Calculated properties

According to HSE12s, Zr3CN2 (Immm) has a DOS within ~0.2 eV of EF of 0.235 states/eV per atom.

At the PBEsol+SOC level, Cu₂GaTi (Fm3̄m, No. 225) shows a formation energy of -0.27 eV per atom.

At the AM05 level, CdAgZn (P-6m2) shows a cell volume per atom of 17.0 Å^3/atom.

According to hybrid DFT (HSE06), ordered Mg₀.₅Zn₀.₅Sc (Fm3̄m, No. 225) has a lowest optical phonon frequency at Γ (imaginary shown as negative) of 132.7 1/cm.

According to PET-OMAD-S (machine-learned potential), Hg₂SnTe₄Tl₂ (C2/m, No. 12) (remark: without LO-TO splitting) has a maximum zone-center phonon frequency (no LO-TO splitting) of 130 1/cm.

At the DFT-PBEsol level, Ge₂Ni₆Si (P6̄2m, No. 189) ((0001)-plane biaxial strain: +2%) shows an electrical resistivity at 300 K of 13.8 μΩ-cm.

At the r2SCAN+SOC level, In₂Pt (Fm3̄m, No. 225) (uniaxial [110] strain of +1.5%) shows a cell volume per atom of 21.9 Å^3/atom. When unstrained In2Pt (Fm-3m) is measured, the volume is 21.48 Å³/atom (diffraction).

At the SG4 level, alpha-IrV (Cmmm, No. 65) (uniaxial [010] strain of +2.4%) (remark: without LO-TO splitting) shows a maximum zone-center phonon frequency (no LO-TO splitting) of 339 1/cm.

According to DFT-PBEsol, Ba₂PbSe₄Sr (P2/m, No. 10) (biaxially strained by +2.25% in the (001) plane, cell otherwise fixed) has an E(ε) − E(0) of 9.535 meV atom⁻¹ and an average in-plane normal stress (+ tensile, − compressive) of 2.025 GPa.

At the DFT-PBEsol level, Rb2NaAgTiSe4 (C222) (at 4 GPa) shows a cell volume per atom of 26.2 Å^3/atom.

At the PBEsol+DMFT level, GePd₄ (P2/m, No. 10) shows a largest paramagnetic-state d-shell local moment at long times of 0.019 μ_B, a largest unscreened (instantaneous) d-shell local moment of 0.701 μ_B and a mass enhancement m*/m of 1.040.

At the DFT (r2SCAN) level, AgO₂Sc (P6₃/mmc, No. 194) shows a theoretical electronic band gap of 2.56 eV. Measurements on AgO2Sc (R-3m) find an optical gap of 3.8 eV (powder, diffuse reflectance).

At the HSE03 level, Mo₃Sn₂V₆Zn (Immm, No. 71) (in the V₆Mo₃Al₂Zn lattice) shows a DOS within ~0.4 eV of EF of 0.873 states/eV per atom.

At the DFT (r2SCAN) level, HfInRu₂ (P4/mmm, No. 123) shows a DOS within ~0.2 eV of EF of 0.531 states/eV per atom, a Fermi-surface average of vF of 4.469 10⁵ m/s, a Drude ħω_p (rms average over x, y and z) of 4.669 eV, a ħω_p,ab of 4.212 eV, a c-axis unscreened plasma energy of 5.471 eV and a mean ρ0 × λ over crystal directions of 12.40 10⁻¹⁶ Ω m².

At the DFT (r2SCAN) level, Ba3Zr2PbO9 (P-3m1) (-1.5% biaxial strain in the (0001) plane) shows a static k value of 37.7.

According to r2SCAN+D3(BJ)-ATM, ordered Cd₀.₇₅Hg₀.₂₅S₀.₅Se₀.₅ (R3m, No. 160) has a direction-averaged hole mass mh (harmonic mean) of 0.196 m₀.

According to DFT-PBEsol, Bi₂NOSc₄Zr₂ (I4/mmm, No. 139) has a cell volume per atom of 17.8 Å^3/atom.

According to DFT-PBEsol, Ag₂SrTe₂ (P3̄m1, No. 164) has a theoretical electronic band gap of 0.81 eV.

According to hybrid DFT (HSE06), Zr3Nb3Ir2 (R32) has a theoretical electronic band gap of 0.00 eV.

At the rVV10 level, C₂N₂ (Pbca, No. 61) (1 GPa) shows a cell volume per atom of 14.6 Å^3/atom.

At the DFT (r2SCAN) level, Lu2AuZn (Pm) shows a mean Lu-site bond distance (CN = 7) of 2.975 Å.

At the SevenNet-l3i5 (machine-learned potential) level, Ag₂LaSb₂Sr (P3̄m1, No. 164) shows a lowest optical phonon frequency at Γ (imaginary shown as negative) of 47.10 1/cm.

According to DFT (r2SCAN), Ag₂Zn₃ (R3̄m, No. 166) has a DOS within ~0.2 eV of EF of 0.215 states/eV per atom.

According to DFT (r2SCAN), Mo₃Ti (P4/mmm, No. 123) has a formation energy of -0.11 eV per atom.

According to PET-MAD-S 1.6+D3(BJ) (machine-learned potential), ordered Hf₀.₅Zr₀.₅RhP (R3m, No. 160) has a C44 of 49.87 GPa, a Voigt-Reuss-Hill Poisson ratio ν_VRH of 0.335, a polycrystalline P-wave velocity of 5.060 km s⁻¹, a vt (polycrystal) of 2.520 km s⁻¹ and a ΘD (elastic) of 323.6 K.

According to DFT (r2SCAN), Ac4Se3STe2 (Cm) (-0.5% uniaxial strain along [010]) has a cell volume per atom of 35.5 Å^3/atom.

At the DFT-PBEsol level, Cu2CdSiS4 (Pc) (on the lattice of Cu2ZnSiS4) (remark: without LO-TO splitting) shows a maximum zone-center phonon frequency (no LO-TO splitting) of 547 1/cm.

According to DFT-PBEsol, CoCs₂FS₂ (P3̄m1, No. 164) (+2.25% axial strain along [0001] at fixed cross-section) (remark: without LO-TO splitting) has a maximum zone-center phonon frequency (no LO-TO splitting) of 329 1/cm.

At the DFT (r2SCAN) level, CoPd₅ (Cmmm, No. 65) (remark: without LO-TO splitting) shows a maximum zone-center phonon frequency (no LO-TO splitting) of 219 1/cm.

According to OFR2, GeRu₃Si₂Ti₃ (P6̄2m, No. 189) has a cell volume per atom of 14.4 Å^3/atom.

According to DFT-PBEsol, Ca₃Si₅ (P6̄2m, No. 189) has a cell volume per atom of 21.4 Å^3/atom.

According to GFN1-xTB (tight binding), ordered InAs₀.₈Sb₀.₂ (I4̄m2, No. 119) (uniaxial [001] strain of +0.8%) has a lowest optical phonon frequency at Γ (imaginary shown as negative) of -27.16 1/cm.